First-principles data

When InAlPAs (P3m1) is calculated with LDA (remark: without LO-TO splitting), the top optical phonon is 416 cm-1.
When CdZnO₂ (R3m) is calculated with PET-OMat-S (machine-learned potential) (remark: without LO-TO splitting), the top optical phonon is 515 cm-1.
When cubic CsPbBr₃ (under uniaxial strain of -2.4% in the [111] direction) is calculated with SevenNet-l3i5 (machine-learned potential) (remark: without LO-TO splitting), the top optical phonon is 77 cm-1.
We ran r²SCAN on orthorhombic CrB (under uniaxial strain of -2% in the [010] direction) (remark: without LO-TO splitting) and found that its top optical phonon is 836 cm-1.
When Ca2ZrTiO6 (Pmm2) is calculated with GGA-PBE (remark: without LO-TO splitting), the top optical phonon is 745 cm-1.
We ran GGA-PBE on a sheet of SnSe (remark: without LO-TO splitting) and found that its top optical phonon is 193 cm-1.
We ran PET-OMat-S (machine-learned potential) on Na₂BiSbTe₄ (C2/m) (remark: without LO-TO splitting) and found that its top optical phonon is 146 cm-1.
We ran LDA on SiGe (Ama2) (-1.6% uniaxial strain along [100]) (remark: without LO-TO splitting) and found that its top optical phonon is 490 cm-1. Experimentally, Si0.5Ge0.5 (diamond-type random alloy, Fd-3m) has a highest zone-centre phonon of 490 cm⁻¹ (film, 300 K, Raman scattering).
We ran PET-OMat-S (machine-learned potential) on Sr₄HgSnS₆ (P3̄m1) (remark: without LO-TO splitting) and found that its top optical phonon is 256 cm-1.
We ran SevenNet-l3i5 (machine-learned potential) on Pb2BiNbO6 (P4/mmm) (remark: without LO-TO splitting) and found that its top optical phonon is 638 cm-1.
We ran PET-OMAD-S+D3(BJ) (machine-learned potential) on a 2D sheet of InSe (remark: without LO-TO splitting) and found that its top optical phonon is 230 cm-1.
When InLi₇O₄ (C2/m) is calculated with SevenNet-0 (machine-learned potential) (remark: without LO-TO splitting), the top optical phonon is 787 cm-1.